HfNb2O5 [P-1]
functional: DFT (r2SCAN)
remark: the magnetic order is undecided
maximum on-site magnetic moment: 0.46 Bohr magnetons
magnetization: 0.05 T
energy change from FM to the most stable non-FM ordering: 0.0 meV per magnetic atom

monoclinic PaNiAg4 [C2, monoclinic]
functional: DFT (r2SCAN)
remark: the magnetic order is undecided
magnetic moment per atom: 0.0 μ_B/atom

KFe4N4 [I4/m]
functional: DFT (r2SCAN)
magnetic moment per atom: 0.0 μ_B/atom

orthorhombic Li3GaP2 [Cmce, orthorhombic], start: r²SCAN
functional: G₀W₀@r2SCAN
smallest vertical quasi-particle gap at the G₀W₀ level with an r²SCAN reference: 2.35 eV
ΔEg (direct minus fundamental, G0W0 from r²SCAN): 0.00 eV
measured: band gap = 2.18 eV (powder, UV-Vis reflectance)

tetragonal Cs2TlInS4 [I-4, tetragonal]
functional: hybrid DFT (HSE06)
E_form: -0.9 eV per atom

Li10Fe6V(PO4)8 [P1]
functional: r2SCAN+U
shear modulus: 46 GPa
Young modulus: 119 GPa

cubic AlPO4 [I-43m, cubic]
functional: DFT (r2SCAN)
magnetic moment per atom: 0.0 μ_B/atom

InC2 [P21/m]
functional: r2SCAN+rVV10
volume: 15 Å³ per atom

monoclinic ZrV2O5 [P21/c, monoclinic]
functional: hybrid DFT (HSE06)
calculated band gap: 2.3 eV

NbCO4 [P21/c]
functional: r2SCAN+rVV10
E_form: -2.1 eV per atom

tetragonal FeNiPd2As2 [P-4m2, tetragonal]
functional: DFT (r2SCAN)
mass density: 9.37 g cm⁻³
energy relative to competing phases: 64 meV per atom
cohesive energy (E_coh): 4.13 eV per atom
DOS(EF): 0.28 per eV per atom

tetragonal AgAu6Zn2Al [P4mm, tetragonal]
functional: r2SCAN+rVV10
E_form: -0.2 eV per atom

orthorhombic InAl2As3 [Imm2, orthorhombic]
functional: DFT (r2SCAN)
volume: 25 Å³ per atom

CrB-type NbB [Cmcm, orthorhombic]
functional: DFT (r2SCAN)
magnetic moment per atom: 0.0 μ_B/atom

hexagonal YNi2Au3 [P6/mmm, hexagonal]
functional: DFT (r2SCAN)
volume: 17 Å³ per atom

orthorhombic NbF3 [Cmmm, orthorhombic]
functional: DFT (r2SCAN)
calculated band gap: 0.3 eV